{"formula": "hafnium zirconium vanadium selenide HfZrVSe6", "case": "2D sheet, in-plane strain: +2%, biaxial", "xc": "DFT-HSE06", "net moment [μB per atom]": 0.17}
{"formula": "Li2GeO3", "sg": "Cmc21", "case": "-0.8% biaxial strain in the (001) plane", "xc": "rigid-ion Morse (force field)", "energy relative to the unstrained cell [meV/atom]": 0.518, "mean in-plane stress, positive in tension [GPa]": -0.965}
{"formula": "Co-Pt-Al compound CoPt2Al", "sg": "P3m1", "case": "at 10 GPa", "xc": "DFT-r2SCAN", "density of states within about 0.2 eV of the Fermi level [states/eV per atom]": 0.540, "mean Fermi velocity [10⁵ m/s]": 4.814, "spin polarisation near the Fermi level [%]": -5.24, "largest spin moment on one atom [μB]": 1.565}
{"formula": "half-Heusler YPtBi", "xc": "DFT-PBEsol", "shear modulus (Hill average) [GPa]": 45.42, "Young's modulus (Hill average) [GPa]": 118.1, "elastic constant C11 [GPa]": 158.7, "elastic constant C12 [GPa]": 68.18, "elastic constant C44 [GPa]": 45.53, "Poisson's ratio (Hill average)": 0.300}
{"formula": "ruthenium palladium nickel silicide RuPdNiSi6", "sg": "Imm2", "xc": "DFT-r2SCAN", "volume [Å³ per atom]": 14.5}
{"formula": "cesium zinc chloride Cs3ZnCl5", "sg": "I4/mcm", "case": "uniaxial [100] strain of +1.5%", "xc": "DFT-PBE", "remark": "doubtful", "hole mass (harmonic mean over directions) [m_e]": 2.352}
{"formula": "WN2", "sg": "P-6m2", "xc": "DFT-PBE", "remark": "without LO-TO splitting", "top optical phonon [cm⁻¹]": 1057}
{"formula": "CdCO", "sg": "I212121", "case": "+1% biaxial strain in the (001) plane", "xc": "DFT-PBEsol", "longest distance from C to its first shell of neighbours [Å]": 1.430, "strain normal to the (001) plane [%]": -0.811}
{"formula": "Zn-In compound Zn3In", "sg": "Pm-3m", "xc": "DFT (LDA)", "density of states within about 0.2 eV of the Fermi level [states/eV per atom]": 0.275, "mean Fermi velocity [10⁵ m/s]": 15.92}
{"formula": "Cu-Co-Ni compound CuCo2Ni", "sg": "Pmm2", "case": "strained +2.25% in shear between [100] and [001]", "xc": "EAM (force field)", "energy relative to the unstrained cell [meV/atom]": 1.126, "shear stress [GPa]": 1.421}
{"formula": "magnesium zinc oxide MgZn2O3", "sg": "P3m1", "case": "P3m1 configuration, 17% heteroatomic pairs", "xc": "DFT-PBEsol", "remark": "doubtful: it includes the strain energy of another functional's geometry", "energy relative to the P63mc order [meV/atom]": 2.043}
{"formula": "magnesium zinc oxide MgZn3O4", "sg": "Pmc21", "case": "Pmc21 configuration, 33% heteroatomic pairs", "xc": "SevenNet-0 (machine-learned potential)", "volume [Å³ per atom]": 12.4}
{"formula": "InAl3N4", "sg": "P3m1", "case": "at 5 GPa", "xc": "GLLB-SC", "mean electron mass [electron masses]": 0.33}
{"formula": "silver copper chloride AgCu2Cl3", "sg": "I-4m2", "xc": "GFN1-xTB (tight binding)", "mean electron mass [electron masses]": 0.60}
{"formula": "Sn2S3Se", "case": "2D sheet, in-plane strain: +2%, biaxial", "xc": "DFT-PBEsol", "remark": "doubtful", "ionization potential [eV]": 6.40}
{"formula": "cubic antiperovskite Na3OCl", "case": "under biaxial strain of +1% in the (111) plane", "xc": "DFT-PBEsol", "volume [Å³ per atom]": 18.2, "observed": "unstrained Na3OCl (Pm-3m): volume = 18.18 Å³/atom (diffraction)"}